First-principles data

montroydite (mercury oxide) (+2% biaxial strain parallel to (001)) was studied in G0W0+BSE, where its binding energy of the lowest direct exciton equals 0.577 eV. Within r2SCAN meta-GGA, Nb3Se2 in R-3m is found to have a lowest optical phonon at the zone centre (negative if imaginary) of -75.31 cm⁻¹. Y2N in P-3m1, #164 was studied in r2SCAN+rVV10, where its volume equals 21 Å³ per atom. Within PET-MAD-S 1.6 (machine-learned potential), CdGaSbS in R3m (-0.8% biaxial strain in the (11-20) plane) is found to have a volume of 27 Å³ per atom. Within r2SCAN+D3(BJ)-ATM, SiGeN2O in P1, #1 is found to have a static dielectric constant of 7. TiRuPtAl in P4mm, #99 was studied in HSE06 hybrid DFT, where its density of states within about 0.2 eV of the Fermi level equals 0.248 states/eV per atom and its mean Fermi velocity equals 5.977 10⁵ m/s. RbCdSbBr6 in P312, #149 was studied in PET-OMat-S+D3(BJ) (machine-learned potential), where its formation energy equals -1.2 eV per atom. Within r2SCAN meta-GGA, Cu2Ag in Fd-3m, #227 (same cell size and shape as Cu2In) is found to have a calculated band gap of 0.0 eV. Within MACE-MPA-0+D3(BJ) (machine-learned potential), LaBiO2Te in I4mm, #107 is found to have a lowest optical phonon at the zone centre (negative if imaginary) of 57.01 cm⁻¹. Ta7Mo in Cmmm was studied in PET-OMat-S (machine-learned potential), where its shear modulus (Hill average) equals 39.67 GPa, its Young's modulus (Hill average) equals 111.3 GPa, its Poisson's ratio (Hill average) equals 0.403, its longitudinal speed of sound in a polycrystal equals 3.927 km/s, its transverse speed of sound in a polycrystal equals 1.585 km/s and its elastic Debye temperature equals 204.2 K. Zn2STe in P3m1, #156 (+3% axial strain in the [11-20] direction) was studied in Stillinger-Weber (force field), where its energy relative to the unstrained cell equals 7.071 meV/atom and its uniaxial stress, positive in tension equals 2.925 GPa. Mg2Cd4ZnTe7 in R3m, #160 was studied in DFT (PBEsol), where its calculated smallest direct gap equals 0.913 eV. TiSiC2 in P-4m2, #115 was studied in mTASK, where its hole mass (harmonic mean over directions) equals 0.675 m_e. LaAuSi in P63mc, #186 was studied in HSE06 hybrid DFT (remark: without LO-TO splitting), where its highest zone-center phonon equals 283 cm⁻¹. Within r2SCAN meta-GGA, InAl4PAs4 in R3m (+3% biaxial strain in the (0001) plane) is found to have an energy relative to the unstrained cell of 20.40 meV/atom and a mean in-plane stress, positive in tension of 4.455 GPa. Within r2SCAN meta-GGA, Li2InGaSe4 in I-42m is found to have a lowest optical phonon at the zone centre (negative if imaginary) of 69.55 cm⁻¹. Within HSE06 hybrid DFT, HgCd3Se2Te2 in Amm2, #38 (same cell size and shape as PbCd3Se2Te2) is found to have a calculated smallest direct gap of 0.759 eV. CaAl2Te4 in P4/nbm, #125 was studied in DFT-LDA, where its calculated band gap equals 1.2 eV. ScSbCr2O6 in R3, #146 was studied in PET-OMat-S (machine-learned potential) (remark: not the ground state), where its volume equals 12 Å³ per atom. Within HSE06 hybrid DFT, RhAl3 in Cmcm is found to have a density of states within about 0.2 eV of the Fermi level of 0.299 states/eV per atom. inverse perovskite Sr3SnO (-0.8% axial strain in the [001] direction) was studied in SCAN, where its energy relative to the unstrained cell equals 0.850 meV/atom and its uniaxial stress, positive in tension equals -0.861 GPa. Within DFT-LDA, Na7LiO4 in P-43m, #215 (remark: doubtful: the cell and its end members may not have kept one structure) is found to have an energy of mixing from Li2O and Na2O in the Fm-3m structure of 43.10 meV/atom. PbO2 (lead(IV) oxide) in I41/amd, #141 was studied in DFT-LDA, where its volume equals 16 Å³ per atom. As measured, PbO2 (P42/mnm) has a volume of 13.88 Å³/atom (diffraction). IrCu in P4/nmm, #129 (same cell size and shape as AgCu) was studied in DFT (PBEsol), where its density of states within about 0.2 eV of the Fermi level equals 0.781 states/eV per atom, its mean Fermi velocity equals 3.087 10⁵ m/s, its Drude plasma energy (mean over directions) equals 4.330 eV, its Drude plasma energy (in the basal plane) equals 4.337 eV, its Drude plasma energy (along c) equals 4.317 eV and its resistivity times mean free path, ρλ (mean over directions) equals 10.93 10⁻¹⁶ Ω m².